Computed values

palladium monosilicide (PdSi) (C2/m)
functional: HSE06 hybrid DFT
volume: 15 Å³/atom
measured: PdSi (Pnma): volume = 14.65 Å³/atom (diffraction)

Y4ZnPdAu2Al8 (Cm), uniaxial strain ∥ [001]: -1.5%
functional: PET-OMat-S (machine-learned potential)
volume: 19 Å³/atom

TaW3Cu2 (Cmmm)
functional: r2SCAN+rVV10
volume: 15 Å³/atom

Nb3Ni4 (I4/mmm), (110) plane strained biaxially by +0.75%
functional: DFT (PBEsol)
volume: 14 Å³/atom

tin disulfide (SnS2) (Fd-3m)
functional: SevenNet-l3i5 (machine-learned potential)
volume: 24 Å³/atom

C10H6Cl2AuI4N2 (P-1), -3% biaxial strain in the (001) plane
functional: r2SCAN+D3(BJ)
volume: 17 Å³/atom

TiTa3B4 (Pmm2), +1.2% uniaxial strain along [001]
functional: DFT (PBEsol)
volume: 11 Å³/atom

Al3BN4 (R3m)
functional: DFT (PBEsol)
volume: 9 Å³/atom